DFT results

Q: What does PET-MAD-S 1.6 (machine-learned potential) give for rutile-type MgF$_{2}$ (+3% isotropic strain within the (001) plane)?
A: The volume is 11.3 Å³/atom.
In experiments on unstrained MgF2 (P42/mnm), the volume is 10.87 Å³/atom (diffraction).

Task: estimate the PET-MAD-S 1.6+D3(BJ) (machine-learned potential) result for Sc$_{2}$YAl$_{2}$N$_{5}$ (#166).
Answer: volume 10.6 Å³/atom

Task: estimate the PBE+U result for Re$_{2}$MnO$_{6}$ (#136).
Answer: volume 11.7 Å³/atom

Task: estimate the DFT-LDA result for Pb$_{2}$ZrSnO$_{6}$ (#99).
Answer: volume 13.7 Å³/atom